Simulation summary

DFT-r2SCAN gives Ca2AgGa7 in P-4m2 a ΔHf of -0.41 eV atom⁻¹.
DFT-r2SCAN predicts that Rb2Cd(CO3)2 in R-3m has a magnetization M of 0.00 μB/atom.
DFT-r2SCAN gives ZrAuZn2 in Cmcm a G-modulus of 44 GPa and a Young's modulus of elasticity of 119 GPa.
DFT-HSE06 gives GdS2 in P21/c a birefringence Δn (λ = 193 nm, HSE06 bands) of 0.154 and a 193 nm refractive index calculated with the HSE06 hybrid functional of 2.57.
DFT-r2SCAN gives Zr3MnOs2 in P-3m1 a ΔHf of -0.41 eV atom⁻¹.
DFT-r2SCAN predicts that BaCu2Ga in R-3m has a ρ(300 K) for 8 nm × 8 nm wire (r2SCAN, SOC-corrected where applicable) of 22.9 micro-ohm cm, a r2SCAN Drude scattering time τ of electrons at 300 K, including any SOC correction of 8.1 fs, a phonon-limited resistivity at 77 K from the Ziman formula (r2SCAN, including any spin-orbit correction) of 4.78 micro-ohm cm, a bare plasma frequency from the r2SCAN functional, after any correction for spin-orbit effects of 5.22 eV, a temperature coefficient of the phonon-limited resistivity at 300 K (r2SCAN, with any spin-orbit correction) of 0.343 % per K and a ratio of the resistivity along the least conductive direction to that along the most conductive of 9.10.
r2SCAN, of the electrons alone, at long wavelengths predicts that BaPbSi2O6 in P21 has a Δn of 0.036 and a n of 1.778.
Boltzmann equation in r2SCAN predicts that LiBaSb in P63/mmc has a κL,max/κL,min at 300 K (r2SCAN, BTE) of 1.17, a minimum principal component of κph(300 K) from the BTE at the r²SCAN level of 3.16 W/(m·K), a r2SCAN average phonon linewidth-to-frequency ratio at 300 K of 0.8 % and an isotropic average of the lattice thermal conductivity tensor at 300 K (Boltzmann transport, r2SCAN meta-GGA) of 3.52 W/(m·K).
DFT-r2SCAN predicts that BaLaGa3O7 in Cmm2 has a G-modulus of 45 GPa and a Young's modulus of elasticity of 117 GPa.
r2SCAN+rVV10 predicts that InNb3O9 in Pc has a calculated band-gap energy of 3.04 eV.
an optimally tuned hybrid (PBE-based) gives CaCo2O4 in Pnma a calculated direct–fundamental bandgap difference (optimally tuned hybrid functional) of 0.01 eV, a tuned percentage of short-range HF exchange of 5.1 % and a spread of the Wannier function used for tuning of 1.82 Å².
DFT-HSE06 gives MgCd2O3 in Cmcm a volume of 13.9 Å³ per atom.
DFT-r2SCAN predicts that trirutile CuTa2O6(111) (remark: may be polar) has a surface energy γ of 1.11 J/m^2.
r2SCAN, of the electrons alone, at long wavelengths predicts that ScInSe2 in R-3m has a Δn of 0.335 and a n of 3.283.
G0W0 from r2SCAN predicts that Pd3Se4 in C2/m (start: r²SCAN) has a G0W0 electron lifetime at 2 eV of 4.2 fs, an electron λ_inel (2 eV, G₀W₀) of 1.4 nm, a quasihole lifetime at 2 eV from one-shot GW of 4.8 fs, a hole IMFP at 2 eV (G0W0) of 0.92 nm and an electron λ_inel (5 eV, G₀W₀) of 1.6 nm.
DFT-HSE06 gives Y3GaO6 in Cmc21 (temperature: 300) a HSE06 lattice thermal conductivity κ_lat in the c direction at 300 K from the phonon Boltzmann equation of 6.17 W/(m·K).
DFT-r2SCAN gives GdMoO5 in P21/c (remark: the magnetic order is undecided) a largest atom-resolved magnetic moment of 6.85 μ_B, a volume magnetization μ0M of 0.00 T and an energetic preference for ferromagnetism over the lowest-lying alternative ordering of -1 meV per magnetic atom.
Experimentally, Ni2Si (Pnma) has a Young's modulus of 160.88 GPa. DFT-r2SCAN gives Ni2Si in Pnma a G-modulus of 72 GPa and a Young's modulus of elasticity of 195 GPa.
DFT-HSE06 predicts that SrMg5O6 in C2/m has a calculated min. direct gap of 5.65 eV.
DFT-HSE06 predicts that NiGeO2 in P1 (remark: without scattering by spins) has a BTE-calculated a-axis lattice thermal conductivity κL at T = 300 K at the HSE06 level of 3.33 W/(m·K), a κ_lat along the b axis at 300 K from the phonon Boltzmann equation in HSE06 of 5.05 W/(m·K), a HSE06 lattice thermal conductivity κ_lat in the c direction at 300 K from the phonon Boltzmann equation of 3.57 W/(m·K), a direction-averaged LTC in the isotopically pure limit at 300 K (phonon BTE at the HSE06 level) of 3.94 W/(m·K) and a largest principal value of the lattice thermal conductivity tensor at 300 K (HSE06) of 5.78 W/(m·K).
Experiment gives La3Te4 (I-43d) a volume of 31.88 Å³/atom (diffraction). a learned potential, at 300 K with vibrations, on a structure that the potential relaxed and DFT didn't predicts that La3Te4 in I-43d has a volume at 300 K from a machine-learned potential including vibrational effects of 31.83 Å³ per atom.
DFT-r2SCAN gives TiMoN2 in Pmmn a ρph(300 K) along the best-conducting direction (r2SCAN, SOC-corrected where applicable) of 22.63 micro-ohm cm.
DFT-r2SCAN predicts that In8SiO14 in Pmc21 has a ΔHf of -1.78 eV atom⁻¹.
When Cd3Ga2Ge3O12 (Ia-3d) is measured, the refractive index is 1.96 (at 589 nm). an independent-particle absorption spectrum (r2SCAN, shifted to HSE06's gap) predicts that Cd3Ga2Ge3O12 in Ia-3d has a static birefringence Δn (IPA) of 0.000, a polarization anisotropy of the absorption onset of 0.00 eV, a n(0) (IPA) of 1.90, an electronic contribution to the relative permittivity at the independent-particle level of 3.63, an optical absorption coefficient α at 589 nm of 0.00 per μm and a Δn at 589 nm (for hν < direct Eg) of 0.000.
DFT-r2SCAN predicts that CaTe3O8 in C2/c has a K0 of 65 GPa.
DFT-r2SCAN predicts that Fe3Co3Ga2B in P-62m has a ΔHf of -0.14 eV atom⁻¹.
DFT-r2SCAN gives Zn2GeS4(103) in I-4 (remark: may be polar) a surface energy γ of 0.64 J/m^2.
r2SCAN+U gives BiNi2InO6 in R3 a ΔHf of -1.35 eV atom⁻¹.
r2SCAN+rVV10 predicts that Cd4Te3Se in Pmm2 has a ΔHf of -0.56 eV atom⁻¹.
DFT-r2SCAN gives Ca2InN(011) in Cmcm a work function Φ of 2.92 eV.
r2SCAN with the coupling to phonons gives B19 MoRh an electronic heat capacity coefficient calculated with r2SCAN, after any correction for spin-orbit interaction of 5.60 mJ/(mol K²).
r2SCAN+rVV10 predicts that Sr4BiAsO in I4mm has a ΔHf of -1.81 eV atom⁻¹.